We ran DFT-LDA on TaCd (space group Cmme) (remark: without LO-TO splitting) and found that its highest phonon wavenumber at q = 0 (without LO–TO splitting) is 190 cm^-1.
We ran SevenNet-l3i5 (machine-learned potential) on Re5Al (space group Cmmm) and found that its bulk modulus B is 298 GPa.
We ran hybrid DFT (HSE06) on rhombohedral Sr2CuO2I (space group R-3m, rhombohedral) ((0001)-plane biaxial strain: -2.4%) and found that its volume per atom is 23.3 Å^3/atom.
We ran mBEEF on orthorhombic Fe4Co4PtNi (space group Amm2, orthorhombic) ([001] axis strained uniaxially by -4.5%) and found that its calculated band gap is 0.00 eV.
When trigonal Mg2Y3Sn (space group P-3m1, trigonal) is calculated with MGGAC, the calculated band gap is 0.00 eV.
We ran r2SCAN+D3(BJ)-ATM on monoclinic C8H4Cl2N2 (space group C2/c, monoclinic) and found that its calculated minimum direct band gap is 2.844 eV.
When tetragonal Pd5ZnBi (space group P4/mmm, tetragonal) ((001)-plane biaxial strain: +1%) is calculated with DFT (PBEsol), the reflectance (589 nm) is 66.04 %, the optical constant n at 589 nm is 2.477, the optical extinction coefficient at a wavelength of 589 nm is 4.134, the optical constant n at 193 nm is 1.231 and the optical extinction coefficient at a wavelength of 193 nm is 1.615.
When orthorhombic CdSiAsN (space group I212121, orthorhombic) is calculated with hybrid DFT (HSE06), the calculated band gap is 0.00 eV.
We ran hybrid DFT (HSE06) on tetragonal HfFeBC (space group P4/nmm, tetragonal) ((001)-plane biaxial strain: +4.5%) (remark: not the ground state) and found that its calculated band gap is 0.00 eV.
When Cs2RbNbOF5 (space group I4mm) is calculated with DFT (PBEsol), the volume per atom is 20.4 Å^3/atom.
We ran MS0 on orthorhombic TiW3 (space group Immm, orthorhombic) and found that its mean density of states in a window of roughly ±0.2 eV centred on E_F is 0.718 states/eV per atom and its Fermi-surface average of v_F is 4.507 10⁵ m/s.
When tetragonal Hf4Ru3Zn (space group P4/mmm, tetragonal) is calculated with DFT-LDA, the calculated band gap is 0.00 eV.
We ran MS1 on trigonal Fe2Si (space group P-3m1, trigonal) ((0001) in-plane biaxial strain of +1%, no out-of-plane cell relaxation) (remark: doubtful) and found that its mean density of states in a window of roughly ±0.2 eV centred on E_F is 0.256 states/eV per atom, its spin polarization ratio near the Fermi energy is 94.60 % and its largest local spin magnetic moment μ_spin is 2.668 Bohr magnetons.
We ran r2SCAN+D3(BJ) on monoclinic C8H7SbS2 (space group P21, monoclinic) and found that its formation energy from the elements is 0.15 eV per atom.
We ran hybrid DFT (HSE06) on trigonal HgAsSb (space group P3m1, trigonal) ((0001)-plane biaxial strain: +2%) (remark: doubtful) and found that its elastic strain energy is 3.045 meV atom⁻¹.
When monoclinic InAl3N3Sb (space group Cm, monoclinic) is calculated with MACE-MPA-0 (machine-learned potential), the volume per atom is 16.6 Å^3/atom.
When HfMnCrO6 (space group P312) (on the lattice of TiMnCrO6) is calculated with SCAN+rVV10, the mean density of states in a window of roughly ±0.2 eV centred on E_F is 0.351 states/eV per atom, the spin polarization ratio near the Fermi energy is 100 % and the largest local spin magnetic moment μ_spin is 2.674 Bohr magnetons.
When orthorhombic RbLiAuBr4 (space group Pmmm, orthorhombic) is calculated with DFT (r2SCAN), the mean density of states in a window of roughly ±0.2 eV centred on E_F is 0.256 states/eV per atom.
We ran N12 on rhombohedral LiHF2 (space group R-3m, rhombohedral) and found that its formation energy from the elements is -2.36 eV per atom. Experimentally, it has a formation enthalpy of -942.5 kJ/mol (298.15 K, National Bureau of Standards evaluation of thermochemical data).
When stannite Cu2CoGeSe4 is calculated with DFT (PBEsol) (remark: not the ground state), the formation energy from the elements is -0.17 eV per atom.
We ran HSE06+D3(BJ) on YOI (space group P4/nmm) (on the lattice of PuOI) and found that its calculated minimum direct band gap is 4.581 eV.
When layered LiNbO2 ([11-20] axis strained uniaxially by -1.2%) is calculated with DFT (r2SCAN), the m_e* is 1.44 m_e.
When triclinic C6H16O14 (space group P-1, triclinic) ((001) in-plane biaxial strain of -1.5%, no out-of-plane cell relaxation) is calculated with r2SCAN+D3(BJ), the m_e* is 0.67 m_e.
We ran PET-OMat-S (machine-learned potential) on orthorhombic Ti3Co2Si3 (space group Cmcm, orthorhombic) ([010] axis strained uniaxially by -2.4%) and found that its elastic strain energy is 4.569 meV atom⁻¹ and its uniaxial stress (tension positive) is -4.508 GPa.